DFT results

Calculations on the (10-10) surface plane of CrFeTe<sub>2</sub> in P-3m1, No. 164 (6.9 Å film) with DFT (PBE) yield a work function of 4.34 eV.
With DFT (PBEsol), we obtain for a film, in (111) orientation, of nickel (about 12 Å thick) a work function of 5.19 eV.
With optB86b-vdW, we obtain for a two-dimensional crystal of germanium diselenide in P-3m1, No. 164 (1 layer) a work function of 5.72 eV.
Calculations on the (11-20) surface plane of Pb<sub>2</sub>TeS in R-3m, No. 166 (6.5 Å film) with DFT (PBEsol) yield a work function of 4.40 eV.
Calculations on the (11-20) surface plane of MnNiSeTe in P3m1, No. 156 (5.8 Å film) with DFT (PBE) yield a work function of 4.93 eV.
Calculations on a two-dimensional crystal of PbSnO<sub>2</sub> in P4mm, No. 99 (4 layers) with rev-vdW-DF2 (remark: doubtful) yield a work function of 2.22 eV.
With DFT (PBEsol), we obtain for a film, in (111) orientation, of palladium (about 13 Å thick, with Pt for the outermost Pd) a work function of 5.85 eV.
With r2SCAN+rVV10, we obtain for a two-dimensional crystal of ZrMoS<sub>4</sub> in Pmma, No. 51 (2 layers) a work function of 6.37 eV.
Calculations on the (100) surface of MnFeB2 in Pmn21 (8.9 Å film) with DFT (PBEsol) yield a work function of 4.84 eV.
With rev-vdW-DF2, we obtain for a two-dimensional crystal of MoSTe in R3m, No. 160 (4 layers) (remark: doubtful) a work function of 6.07 eV.
With DFT-LDA, we obtain for the (010) surface plane of FeNiB<sub>2</sub> in Pmn2<sub>1</sub>, No. 31 (15.2 Å film) (remark: doubtful) a work function of 4.79 eV.
Calculations on the (11-20) surface plane of MgNiO<sub>2</sub> in R-3m, No. 166 (7.5 Å film) with DFT-LDA yield a work function of 4.20 eV.
Calculations on a sheet of CuSnO2 in P4mm (3 layers) with rev-vdW-DF2 (remark: doubtful) yield a work function of 5.27 eV.
Calculations on the (010) surface plane of TiCoSi in Pnma, No. 62 (5.5 Å film) with DFT (PBEsol) yield a work function of 4.55 eV.
With DFT-LDA, we obtain for a neutral S vacancy in a sheet of GeSSe (36-atom cell) (remark: doubtful) a work function of 5.29 eV.
Calculations on the (100) surface plane of TaGa<sub>2</sub>Al in I-4m2, No. 119 (7.6 Å film) with DFT (PBE) yield a work function of 4.21 eV.
Calculations on the (111) surface of NbIr3 in Pm-3m (6.8 Å film) with PW91 yield a work function of 4.76 eV.
Calculations on a film, in (100) orientation, of HfTi<sub>2</sub> (about 7 Å thick ({111} on the underlying cubic axes), with Ta for the outermost Ti) with DFT (PBE) yield a work function of 4.47 eV.
Calculations on a two-dimensional crystal of Ta<sub>2</sub>Nb<sub>2</sub>SSe<sub>7</sub> in Cm, No. 8 (2 layers) with DFT (PBEsol) (remark: doubtful) yield a work function of 4.88 eV.
With RPBE, we obtain for the (110) surface plane of β-nickel monoaluminide (10.1 Å film) a work function of 4.65 eV. In experiments on it, the work function is 4.81 eV (CsCl structure (B2), (110) face, photoemission low-energy cutoff).
Calculations on the (110) surface plane of TiMoNi<sub>4</sub> in C2/m, No. 12 (5.0 Å film) with r2SCAN meta-GGA yield a work function of 4.40 eV.
Calculations on the (010) surface of TaVH in Cm (6.4 Å film) with DFT (PBE) yield a work function of 3.72 eV.
Calculations on the (111) surface plane of palladium diselenide in Pa-3, No. 205 (3.6 Å film) with DFT (PBE) yield a work function of 5.12 eV. In the lab, PdSe2 (puckered pentagonal layered, Pbca) shows a work function of 4.88 eV (film, 20 layers, Kelvin probe force microscopy).
Calculations on a sheet of In2SbBi in P4mm (2 layers) with rVV10 (remark: doubtful) yield a work function of 4.30 eV.